Na2LaBiS4 (C2) was studied in HSE06+D3, where its calculated smallest direct gap equals 1.99 eV and its volumetric mass density equals 4.65 g/cm3.

LiVO2 (C2/m, no. 12) was studied in HSE06, where its calculated smallest direct gap equals 2.99 eV.

HfOBr2 (P63/mmc, no. 194) was studied in HSE06, where its calculated smallest direct gap equals 3.48 eV.

rhombohedral BaTiO3 (spin-paired calculation) was studied in r2SCAN, where its calculated smallest direct gap equals 3.25 eV. In experiments on BaTiO3 (P4mm), the smallest direct gap is 3.05 eV (298 K, optical absorption).

Mn2VF6 (R3, no. 146) was studied in r2SCAN+U, where its calculated smallest direct gap equals 2.32 eV.

ordered W0.5Mo0.5F3 (P4/mmm, no. 123) was studied in r2SCANh, where its calculated smallest direct gap equals 2.89 eV and its volumetric mass density equals 4.80 g/cm3.

Within HSE06, LaLuWO6 (P21, no. 4) is found to have a calculated smallest direct gap of 4.33 eV.

Within r2SCAN, KSbF6 (Fm-3m) is found to have a calculated smallest direct gap of 6.60 eV.

Hg2P2Se6 (C2/c, no. 15) was studied in HSE06, where its calculated smallest direct gap equals 1.92 eV.

Within HSE06, LaLu2BiO6 (Pmc21, no. 26) is found to have a calculated smallest direct gap of 4.59 eV.

Within HSE06, BaZn2In2N4 (C2/m, no. 12) is found to have a calculated smallest direct gap of 1.24 eV.

Within r2SCANh, Cs2TiGe3O9 (P63/m) is found to have a calculated smallest direct gap of 4.69 eV, a volumetric mass density of 4.81 g/cm3 and an energy relative to the most stable decomposition products of -22 meV per atom.

Hg2GeSe4 (I-42m, no. 121) was studied in PBE, where its calculated smallest direct gap equals 0.73 eV. When Hg2GeSe4 (low-temperature tetragonal, I-4) is measured, the band gap is 1.17 eV.

Within r2SCANh, KTaO3 (Pm-3m) is found to have a calculated smallest direct gap of 4.07 eV, a volumetric mass density of 7.06 g/cm3 and an energy relative to the most stable decomposition products of -86 meV per atom. As measured, KTaO3 (Pm-3m) has a smallest direct gap of 4.35 eV (single crystal, spectroscopic ellipsometry) and a density of 7.022 g/cm³ (cubic perovskite, calculated from crystal structure).

Within HSE06, Cs2PdS2 (Immm, no. 71) is found to have a calculated smallest direct gap of 2.64 eV.

Within r2SCAN+D4, Mo3PoTe5 (P31m, no. 157) is found to have a calculated smallest direct gap of 0.63 eV.

CaGa3N3 (R3m, no. 160) was studied in HSE06, where its calculated smallest direct gap equals 2.46 eV.

LaCdAlS4 (I-4) was studied in HSEsol, where its calculated smallest direct gap equals 2.77 eV and its volumetric mass density equals 4.29 g/cm3.

NaLa(O2)2 (I-42d) was studied in HSE06, where its calculated smallest direct gap equals 5.42 eV.

NiF2 (P-3m1, no. 164) was studied in r2SCAN+U+rVV10, where its calculated smallest direct gap equals 5.11 eV. As measured, NiF2 (P42/mnm) has a band gap of 9.0 eV.

Within HSE06, KAgS (Fddd, no. 70) is found to have a calculated smallest direct gap of 2.88 eV.

NaBiO2 (C2/c, no. 15) was studied in HSE06, where its calculated smallest direct gap equals 2.00 eV.

Within r2SCAN+rVV10, ordered Cs0.8K0.2Br (P4/mmm, no. 123) is found to have a calculated smallest direct gap of 5.15 eV.

TlBa2IO6 (Fm-3m, no. 225) was studied in HSE06, where its calculated smallest direct gap equals 3.21 eV.